Computed values

PBEsol gives SnSiO4 [F-43m] (remark: without LO-TO splitting) a highest phonon wavenumber at q = 0 (without LO–TO splitting) of 1084 cm⁻¹. PBE predicts that HfSiO4 [C2] has a volume of 20.3 Å3/atom. As measured, HfSiO4 (I41/amd) has a volume of 10.73 Å³/atom (diffraction).